Calculated properties

We ran MACE-MPA-0 (machine-learned potential) on trigonal Al2LaO6Sc (P-3m1) and found that its energy of formation is -3.3 eV/atom.

When cubic Al2Zr (Fd-3m) is calculated with DFT (r2SCAN), the energy of formation is -0.6 eV/atom. Measurements on Al2Zr (P63/mmc) find a formation enthalpy of -169 kJ/mol (give or take 0.023, at 298 K, by solution calorimetry).

We ran DFT (PBEsol) on rhombohedral ordered AlP0.5As0.5 (R3m) (+1% [0001] uniaxial strain, lateral dimensions fixed) and found that its mean distance to the nearest neighbour is 2.401 Å, its shortest distance from Al to its first shell of neighbours is 2.383 Å and its longest distance from Al to its first shell of neighbours is 2.471 Å.

When monoclinic AsGa3O12P2 (C2) (under biaxial strain of -1.6% in the (001) plane) is calculated with DFT (PBEsol), the volume is 13 Å³/atom.

When cubic Ag2O is calculated with MACE-MPA-0+D3(BJ) (machine-learned potential), the lowest optical phonon at the zone centre (negative if imaginary) is 27.16 cm⁻¹.

When orthorhombic CoCu2Se4Sn (Fmm2) (applied [100]–[010] shear of +2.25%) is calculated with DFT (LDA), the mean distance to the nearest neighbour is 2.329 Å, the shortest distance from Cu to its first shell of neighbours is 2.351 Å and the longest distance from Cu to its first shell of neighbours is 2.355 Å.

We ran SevenNet-0+D3(BJ) (machine-learned potential) on trigonal AlAsGaSb (P3m1) (+0.5% uniaxial strain parallel to [1-100]) and found that its volume is 26 Å³/atom.

When rhombohedral ordered Sc0.8Ga0.2N (R-3m) is calculated with DFT (PBEsol), the volume is 11 Å³/atom.

We ran DFT (r2SCAN) on orthorhombic Pb3SSn3Te5 (Pmmm) and found that its lattice constant a is 4.498 Å, its lattice constant b is 6.400 Å, its lattice constant c is 13.50 Å, its density is 7.040 g/cm³, its mean distance to the nearest neighbour is 3.144 Å and its shortest distance from Te to its first shell of neighbours is 3.169 Å.

When monoclinic Cu2GaInO4 (P2/m) is calculated with WC, the volume is 12 Å³/atom.

We ran Stillinger-Weber (force field) on Zn5S3Se2 (R3m) (+2% uniaxial strain along [1-100]) and found that its volume is 21 Å³/atom.

We ran DFT (PBEsol) on B2 NiMn (Pm-3m) (at 20 GPa) and found that its density is 8.749 g/cm³, its mean distance to the nearest neighbour is 2.411 Å, its shortest distance from Mn to its first shell of neighbours is 2.411 Å, its longest distance from Mn to its first shell of neighbours is 2.411 Å and its change in volume is -8.818 %.

When chalcopyrite MgSiN2 (I-42d) (+2.25% biaxial strain in the (001) plane) is calculated with DFT (PBE), the lattice constant a is 4.727 Å, the lattice constant c is 7.795 Å, the density is 3.066 g/cm³, the mean distance to the nearest neighbour is 1.858 Å, the shortest distance from N to its first shell of neighbours is 1.766 Å and the longest distance from N to its first shell of neighbours is 1.766 Å. When unstrained MgSiN2 (Pna21) is measured, the density is 3.12 g/cm³ (X-ray density, X-ray powder diffraction).

When SbNbS4 (P-6m2) is calculated with optB88-vdW, the density of states within about 0.2 eV of the Fermi level is 0.654 states/eV per atom.

We ran HSE06@PBE on InGaAlN3 (P3m1) (+0.75% biaxial strain in the (0001) plane) and found that its theoretical band gap is 1.6 eV.

When orthorhombic InKOSe (Pmm2) (-1.2% uniaxial strain parallel to [100]) is calculated with MACE-MPA-0 (machine-learned potential), the energy relative to the unstrained cell is 0.712 meV/atom and the uniaxial stress, positive in tension is -0.716 GPa.

We ran DFT (r2SCAN) on h-NSc and found that its volume is 14 Å³/atom. When NSc (Fm-3m) is measured, the volume is 11.46 Å³/atom (diffraction).

When trigonal ordered GaSe0.75S0.25 (P3m1) (applied [11-20]–[0001] shear of +3.6%) is calculated with DFT (LDA), the mean electron mass is 0.14 m_e.

We ran DFT (r2SCAN) on tetragonal O3RuSr (I4/mcm) and found that its density of states within about 0.2 eV of the Fermi level is 0.248 states/eV per atom, its spin polarisation near the Fermi level is -90.85 % and its largest spin moment on one atom is 1.123 μB. In the lab, O3RuSr (Pnma) shows an ordered moment of 1.4 μB (for Ru, at a low temperature, by neutron diffraction, on a powder).

When monoclinic Mg3S4Se4Zn5 (Pm) (-1.5% uniaxial strain parallel to [010]) is calculated with DFT (PBEsol), the lattice constant a is 9.491 Å, the lattice constant b is 3.894 Å, the lattice constant c is 9.502 Å, the density is 3.997 g/cm³, the mean distance to the nearest neighbour is 2.382 Å and the shortest distance from Se to its first shell of neighbours is 2.422 Å.

We ran rSCAN on trigonal As2Ge2Te5 (P-3m1) (under biaxial strain of -0.8% in the (0001) plane) and found that its theoretical smallest direct gap is 0.351 eV.

We ran SevenNet-0+D3(BJ) (machine-learned potential) on monoclinic Cu2InO4Sc (C2/m) and found that its bulk modulus is 132 GPa.

When rock-salt MgS is calculated with AM05, the mean electron mass is 0.34 m_e.

When orthorhombic B6Ni3Tb2 (Cmmm) is calculated with DFT (PBE), the energy of formation is -0.6 eV/atom.

We ran BLYP on rhombohedral CdCrTe2 (R3m) (in the CrMnTe2 lattice) and found that its net moment is 1.0 μB/atom.

We ran DFT (LDA) on CuAu-ordered In0.5Ga0.5Sb (under biaxial strain of -1% in the (001) plane) and found that its lowest optical phonon at the zone centre (negative if imaginary) is 41.88 cm⁻¹.

When hexagonal ReS4Ti (P-6m2) (at a pressure of 2 GPa) is calculated with PBE+D3(BJ), the lattice constant a is 3.229 Å, the lattice constant c is 11.29 Å, the density is 5.901 g/cm³, the mean distance to the nearest neighbour is 2.395 Å and the mean distance from the Ti site to its 6 nearest neighbours is 2.403 Å.

When hexagonal Co2OS (P-6m2) (at a pressure of 5 GPa) is calculated with DFT (PBEsol) (remark: doubtful), the density of states within about 0.2 eV of the Fermi level is 0.585 states/eV per atom.

We ran GW (G₀W₀@PBE) on wurtzite GaN (P63mc) and found that its theoretical band gap is 2.6 eV. In experiments on it, the band gap is 3.44 eV (2H, direct).

We ran DFT (r2SCAN) on tetragonal O6PbSrTa2 (P4/mmm) and found that its density is 9.459 g/cm³, its mean distance to the nearest neighbour is 2.180 Å, its lattice constant a is 4.037 Å, its lattice constant c is 8.109 Å and its mean distance from the Pb site to its 12 nearest neighbours is 2.896 Å.

We ran DFT (PBEsol) on rock-salt PbTe (+1.2% uniaxial strain parallel to [001]) and found that its energy relative to the unstrained cell is 1.788 meV/atom and its uniaxial stress, positive in tension is 1.417 GPa.

When monoclinic PtS4Ta (P2/m) (at a pressure of 2 GPa) is calculated with PBE+D3(BJ), the longest distance from Ta to its first shell of neighbours is 2.472 Å and the change in volume is -4.340 %.